DFT results

α-NbO2 by rev-vdW-DF2 → atomic volume 11.8 Å3/atom [observed: volume 11.59 Å³/atom (diffraction)]
B20 ReSi by HSEsol → atomic volume 13.2 Å3/atom [observed: volume 13.61 Å³/atom (diffraction)]
Mn5Si3O12 in Ia-3d by HSE06+D3 (remark: D3 may have made this false) → atomic volume 10.1 Å3/atom [observed: volume 10.40 Å³/atom (diffraction)]
filled skutterudite CeFe4P12 in Im-3 by r²SCAN → atomic volume 13.7 Å3/atom
B2 IrY by r²SCAN → atomic volume 19.9 Å3/atom [observed: volume 19.65 Å³/atom (diffraction)]
antifluorite Li2S in Fm-3m by DFT-LDA → atomic volume 14.4 Å3/atom [observed: volume 15.62 Å³/atom (diffraction)]
bcc Fe in Im-3m, No. 229 by r²SCAN → atomic volume 11.8 Å3/atom [observed: volume 11.77 Å³/atom (300 K, diffraction)]
wolframite-type WFeO4 by optB88-vdW → atomic volume 11.1 Å3/atom [observed: volume 11.31 Å³/atom (diffraction)]